Within DFT (r2SCAN), triclinic Mg16Sn16(CN2)N30 in P1 (nonmagnetic calculation) is found to have a volume of 14.1 Å³/atom. monoclinic TmMoO4 in P2/c (nonmagnetic calculation) was studied in DFT (r2SCAN), where its volume equals 11.6 Å³/atom. Within DFT (r2SCAN), Y4Pt3Si in Pmm2 is found to have a volume of 22.3 Å³/atom. Within DFT (r2SCAN), NaLa2Rh3PdGe3 in P-4m2 is found to have a volume of 19.1 Å³/atom. Within r2SCAN+rVV10, anti-CdCl2-type diyttrium carbide (nonmagnetic calculation) is found to have a volume of 22.9 Å³/atom. As measured, Y2C (R-3m) has a volume of 22.71 Å³/atom (diffraction). Fe31Si in Fm-3m was studied in DFT (r2SCAN), where its volume equals 11.7 Å³/atom. Within r2SCAN+rVV10, tetragonal In4AsSe3 in I4/mmm is found to have a volume of 24.0 Å³/atom. tetragonal BaAg2O2 in I4_1/amd was studied in hybrid DFT (HSE06), where its volume equals 18.9 Å³/atom.